Compound & Symmetry & Case & Theory & Remark & Result & experiment \\
\hline
tetragonal NiIrMnTi & P42/mmc & keeping the TiMnIrRu lattice & HSE03 & - & theoretical band-gap energy 0.00 eV & - \\
AuCoO2 & P63/mmc & -2.25% uniaxial strain along [0001], other dimensions held & hybrid DFT (HSE06) & - & theoretical band-gap energy 1.37 eV & - \\
orthorhombic TaLu2YO7 & Cmcm & - & DFT (PBEsol) & - & V/N 12.6 Å3/atom & - \\
CO2 phase I & - & - & hybrid DFT (HSE06) & doubtful: it includes the strain energy of another functional's geometry & structural energy difference relative to the Cmce form -7.50 meV per atom & - \\
orthorhombic InAu3 & Pmmn & (001) biaxial strain, ε = +2.25% & hybrid DFT (HSE06) & - & density of states N(E) averaged over approximately EF ± 0.2 eV 0.271 states/eV per atom & - \\
orthorhombic Sb4N6Se & Pnnm & - & TASK & - & electron effective mass 0.38 m₀ & - \\
monoclinic Rb2Ge3Te5 & C2/m & - & HISS & doubtful & electron effective mass 0.26 m₀ & - \\
monoclinic Ca2SOCl2 & C2 & - & rev-vdW-DF2 & - & formation energy from the elements -2.25 eV per atom & - \\
tetragonal Co4TiSi3 & I4/mmm & under 9 GPa & DFT (PBEsol) & - & density of states N(E) averaged over approximately EF ± 0.2 eV 0.575 states/eV per atom; spin polarization P close to the Fermi level 16.42 %; maximum atom-resolved spin moment 0.372 μ_B & - \\
cubic GaAg2Zr & Fm-3m & - & DFT (PBEsol) & - & density of states N(E) averaged over approximately EF ± 0.2 eV 0.332 states/eV per atom; mean carrier speed at the Fermi energy 7.054 10⁵ m/s & - \\
trigonal PbZnTeO6 & P312 & - & PET-OMat-S (machine-learned potential) & without LO-TO splitting & highest-frequency Γ mode without LO–TO splitting 616 cm⁻¹ & - \\
CaGe2O5 & P-1 & -2.25% biaxial strain in the (001) plane & DFT (r2SCAN) & - & energy difference ΔE with respect to the unstrained lattice 10.90 meV per atom; average in-plane stress (tensile positive) -6.603 GPa & - \\
trigonal TiAl2MgO6 & P-3m1 & keeping the MgAl2ZrO6 lattice & hybrid DFT (HSE06) & - & theoretical band-gap energy 1.43 eV & - \\
rhombohedral InScCu2O4 & R-3m & - & r2SCAN+D3(BJ)-ATM & - & formation energy from the elements -1.97 eV per atom & - \\
tetragonal Ni9CoPt2 & P4/mmm & - & MACE-MPA-0 (machine-learned potential) & - & formation energy from the elements -0.04 eV per atom & - \\
orthorhombic GaAlCuCo2Ti & Pmm2 & Pmm2 ordered phase, 0% dissimilar pairs & DFT (r2SCAN) & - & formation energy from the elements -0.31 eV per atom & - \\
orthorhombic Co4Zr3Ge2Si2 & Immm & - & DFT (r2SCAN) & - & lattice constant a 3.777 Å; b 6.496 Å; unit-cell edge length c 12.83 Å; calculated density 7.498 g/cm^3; mean distance to the closest neighbouring atom 2.453 Å & - \\
C10H8BCl2N2 & P-1 & - & HSE06+D3 & - & V/N 11.2 Å3/atom & volume 11.18 Å³/atom (100 K, diffraction) \\
MnNi3Co3Pt & P4mm & - & DFT (PBEsol) & - & density of states N(E) averaged over approximately EF ± 0.2 eV 0.957 states/eV per atom; spin polarization P close to the Fermi level -51.56 %; maximum atom-resolved spin moment 3.172 μ_B & - \\
trigonal Pt2V2Se5Te3 & P3m1 & - & DFT (LDA) & - & spin polarization P close to the Fermi level 54.79 %; maximum atom-resolved spin moment 1.407 μ_B & - \\
triclinic BiSn2SbTe5 & P1 & - & HSEsol & - & theoretical band-gap energy 0.00 eV & - \\
Sc5MnPd4 & P4/mmm & - & DFT (r2SCAN) & - & compression modulus 101 GPa & - \\
cubic AlY3 & Pm-3m & - & PBEsol+U & - & density of states N(E) averaged over approximately EF ± 0.4 eV 1.082 states/eV per atom & - \\
monoclinic W2N3I3 & Pm & - & rev-vdW-DF2 & - & V/N 24.3 Å3/atom & - \\